{"formula": "LiBeP", "sg": "R3m", "measured": "LiBeP (P4/nmm): volume = 13.15 Å³/atom (diffraction)", "xc": "r²SCAN", "volume [Å³/atom]": 12.6}
{"formula": "LaZnGa2AlP4O", "sg": "R3m", "xc": "HSE", "volume [Å³/atom]": 19.9}
{"formula": "Ba2CaSb2", "sg": "I-42d", "xc": "r2SCAN+rVV10", "volume [Å³/atom]": 39.7}
{"formula": "(NO2)NbF6", "sg": "Cmmm", "xc": "r2SCAN+rVV10", "volume [Å³/atom]": 13.0}
{"formula": "La2PdThO6", "sg": "P4/mmm", "xc": "r²SCAN", "volume [Å³/atom]": 14.8}
{"formula": "ordered Cs0.5Li0.5BeI1.5Br1.5", "sg": "P1", "xc": "r2SCAN+rVV10", "volume [Å³/atom]": 31.8}
{"formula": "TiTaRe2", "sg": "R-3m", "xc": "GGA-PBEsol", "volume [Å³/atom]": 15.4}
{"formula": "Pt2HfS6", "sg": "P3m1", "xc": "r2SCAN+rVV10", "volume [Å³/atom]": 20.3}
{"formula": "KBaSnNb3O9", "sg": "P3m1", "xc": "r²SCAN", "volume [Å³/atom]": 13.4}
{"formula": "PbHf(BO3)2", "sg": "R-3", "xc": "r²SCAN", "volume [Å³/atom]": 12.3}
{"formula": "CdHfN2", "sg": "I-42d", "xc": "r2SCAN+rVV10", "volume [Å³/atom]": 15.4}
{"formula": "Li2MnF4", "sg": "P4122", "xc": "r2SCAN+U", "volume [Å³/atom]": 10.9}
{"formula": "Hf2Zr2Os2PdPtSb4", "sg": "R3m", "xc": "r²SCAN", "volume [Å³/atom]": 21.3}
{"formula": "ordered Bi2Se2.5S0.5", "sg": "P21/m", "xc": "r2SCAN+rVV10", "volume [Å³/atom]": 28.0}
{"formula": "Tl8Al6Si6O24ClF", "sg": "P23", "xc": "r²SCAN", "volume [Å³/atom]": 17.7}
{"formula": "Co3RuB5", "sg": "I41/amd", "xc": "r²SCAN", "volume [Å³/atom]": 7.9}
{"formula": "Sc2AlN", "sg": "P63/mmc", "xc": "r²SCAN", "volume [Å³/atom]": 16.1}
{"formula": "Zr3NiAl2N", "sg": "Fd-3m", "xc": "GGA-PBEsol", "volume [Å³/atom]": 15.2}
{"formula": "PtCuAs", "sg": "C2/m", "xc": "r²SCAN", "volume [Å³/atom]": 16.1}
{"formula": "AlAsO3", "sg": "R-3", "xc": "r²SCAN", "volume [Å³/atom]": 13.1}
{"formula": "In5Ga2N7", "sg": "P31", "xc": "r²SCAN", "volume [Å³/atom]": 14.3}
{"formula": "ordered W0.5Mo0.5Te2", "sg": "P-6m2", "xc": "HSE", "volume [Å³/atom]": 27.1}
{"formula": "GeSb4Te6I2", "sg": "C2221", "xc": "r²SCAN", "volume [Å³/atom]": 36.0}
{"formula": "2H-carborundum", "measured": "volume = 10.34 Å³/atom (diffraction)", "xc": "r2SCAN+rVV10", "volume [Å³/atom]": 10.3}